In the lab, unstrained ZnO (P63mc) shows a volume of 11.90 Å³/atom (293 K, diffraction). With DFT (PBEsol), we obtain for wurtzite zinc oxide (+0.8% (0001) biaxial strain) an atomic volume of 12.0 A^3/atom.
With DFT (PBEsol), we obtain for ordered Sc₀.₅In₀.₅N in R-3m, No. 166 an atomic volume of 11.8 A^3/atom.